Simulation summary

| crystal | space group | case | method | result | experiment |
|---|---|---|---|---|---|
| Ca₂NF | Fd-3m | (0 0 1) surface plane, 12.3 Å slab | PBEsol+D3(BJ) | calculated minimum vertical band gap 1.844 eV | - |
| Ga₂CaSiN₄ | I-42m | (1 0 0) surface plane, 12.3 Å slab | HSE06 | calculated minimum vertical band gap 1.493 eV | - |
| TaNa₂CsS₄ | I-42m | (1 0 0) surface plane, 14.4 Å slab | HSE06 | calculated minimum vertical band gap 3.342 eV | - |
| LaBiO3 | Pnma | (100) surface, 9.7 Å film | HSE06 | calculated minimum vertical band gap 3.400 eV | - |
| TlCs₂As | P2₁/m | (0 1 0) surface plane, 5.0 Å slab | HSE12s | calculated minimum vertical band gap 0.834 eV | - |
| CdAt2 | R-3m | sheet, 4 layers | HSE06+D3 | calculated minimum vertical band gap 2.383 eV; orientationally averaged effective hole mass (harmonic average) 0.645 mₑ | - |
| HfGeSe | P4/nmm | (100) surface, 7.4 Å film | HSE06 | calculated minimum vertical band gap 0.175 eV | - |
| ScSe₂ | C2/m | (0 0 1) surface plane, 15.7 Å slab | HISS | calculated minimum vertical band gap 2.391 eV | - |
| SiO₂ | R32 | - | r2SCAN | calculated minimum vertical band gap 6.375 eV | SiO2 (P42/mnm): optical gap 8.75 eV (single crystal, 290 K, optical absorption threshold) |
| WLa₂N₄ | Fddd | (0 0 1) surface plane, 16.4 Å slab | BEEF-vdW | calculated minimum vertical band gap 1.341 eV | - |
| vacancy-ordered double perovskite Rb2PdBr6 | Fm-3m | (110) surface, 14.6 Å film | PBEsol | calculated minimum vertical band gap 0.570 eV | - |
| BaBiBO4 | C2/m | (001) surface, 12.8 Å film | HSE06 | calculated minimum vertical band gap 4.684 eV | - |